{"formula": "Sn6H16O4P2", "sg": "P-1", "xc": "vdW-DF3-opt1", "average electron effective mass [m₀]": 0.53}
{"formula": "InCrGaF6", "sg": "C2", "xc": "r2SCAN+rVV10", "heat of formation [eV/atom]": -2.56}
{"formula": "MnRuBr6", "sg": "C2/m", "case": "-1.6% biaxial strain in the (010) plane", "xc": "DFT (LDA)", "net spin moment [μ_B/atom]": 0.73}
{"formula": "Sc3GaAl2N6", "sg": "Cm", "xc": "SCAN", "average electron effective mass [m₀]": 0.79}
{"formula": "Mn2Ni3AlS8", "sg": "R-3m", "xc": "r2SCAN+rVV10", "heat of formation [eV/atom]": -0.82}
{"formula": "Co2Cu2Ni", "sg": "P-1", "case": "P-1 order with 61% unlike pairs", "xc": "MACE-MPA-0 (machine-learned potential)", "S-wave velocity of the polycrystalline material [km/s]": 2.999, "Debye temperature from elastic constants [K]": 444.0}
{"formula": "AuAlTeSe", "sg": "P4mm", "xc": "TPSS", "density of electronic states g(E) within roughly 0.2 eV on either side of the Fermi level [states/eV per atom]": 0.240}
{"formula": "PbZn4SSe4", "sg": "R3m", "xc": "DFT (r2SCAN)", "computed VBM–CBM gap [eV]": 0.00}
{"formula": "TeAsI", "sg": "C2/m", "xc": "HSE06+D3", "crystallographic density D_x [g cm⁻³]": 5.700, "nearest-neighbor distance averaged over all atoms [angstrom]": 2.767, "cell length a [angstrom]": 14.07, "cell parameter along the b axis [angstrom]": 4.037, "length of lattice vector c [angstrom]": 9.126, "interaxial angle β in the conventional cell [degrees]": 132.2}
{"formula": "KAlSe2", "sg": "I-42d", "case": "at 4 GPa", "xc": "MN15", "computed direct gap E_g,dir [eV]": 5.103}
{"formula": "RuPdNi2B2", "sg": "Fmm2", "case": "-1.6% biaxial strain in the (010) plane", "xc": "DFT (r2SCAN)", "energy difference ΔE with respect to the unstrained lattice [meV atom⁻¹]": 6.946, "mean biaxial stress (tension positive) [GPa]": -7.108}
{"formula": "KScS2", "sg": "P63/mmc", "xc": "DFT (LDA)", "cell volume per atom [Å3/atom]": 21.4, "measured": "KScS2 (R-3m): volume = 22.76 Å³/atom (292 K, diffraction)"}
{"formula": "W3PtS6Se2", "sg": "C2/m", "xc": "rev-vdW-DF2", "cell volume per atom [Å3/atom]": 19.3}
{"formula": "Sc2Ni2Ge3", "sg": "Cmcm", "case": "-1% biaxial strain in the (001) plane", "xc": "DFT-PBEsol", "cell volume per atom [Å3/atom]": 15.2}
{"formula": "ScCrFe2C", "sg": "P4/mmm", "xc": "DFT-PBEsol", "remark": "doubtful", "crystallographic density D_x [g cm⁻³]": 6.512, "nearest-neighbor distance averaged over all atoms [angstrom]": 2.068}
{"formula": "B1 YN", "case": "+0.8% biaxial strain in the (110) plane", "xc": "DFT-PBEsol", "remark": "without LO-TO splitting", "top zone-centre optical mode [cm^-1]": 194}